Compound, Space group, System, experimental value, Theory, Bulk modulus [GPa]
GdCuO₂, R3̄m, -, -, r2SCAN+U, 121
Hf₂Mn₃Ge, P6₃/mmc, -, -, r²SCAN, 98
BeCdSn₂P₄, I4̄, -, -, r2SCAN+rVV10, 74
Sr₄Hf₃O₁₀, I4/mmm, -, -, r2SCAN+rVV10, 157
BaCe(CO₃)₂F, R3̄m, -, -, r2SCAN+rVV10, 83
MgMn₂Ni₉, P4/mmm, -, -, r²SCAN, 172
Ni₁₃Zn₃, I4/mmm, -, -, r²SCAN, 197
MnCoCuGe2, Pmma, -, -, r²SCAN, 135
Ti₃SnO, Cmcm, -, -, r²SCAN, 146
Mn₆GeSi, P4/mmm, -, -, r²SCAN, 139
V7In, I4/mmm, -, -, GGA-PBEsol, 178
silver chromium diselenide, R3m, -, "bulk modulus = 57.8 GPa (roughly, at room temperature, from ultrasonic speeds of sound)", r2SCAN+rVV10, 75
Fe3Ni6Zn, P21/m, -, -, r²SCAN, 190
KPtSb2, R3m, -, -, r2SCAN+rVV10, 44
Mg₁₄AlBi, P6̄m2, -, -, r²SCAN, 42
Sr₃Bi₂Se₆, R3̄m, -, -, r²SCAN, 29
Cu₂Mo₃Se₄, P1̄, -, -, r²SCAN, 53
Sc23WSe24S24, P1, -, -, r²SCAN, 59
Sc₅Sb₃, P6₃/mcm, -, -, r²SCAN, 80
HfNi₂Ir, P4/mmm, -, -, r²SCAN, 223
BaIn, Pm3̄m, -, -, r²SCAN, 23
Ca₂Ni₄Ge₃P, P4mm, -, -, r²SCAN, 102
Pt₅Cu, C2/m, -, -, r²SCAN, 254
OsAl₂, P6₄22, treated as non-magnetic, -, r²SCAN, 206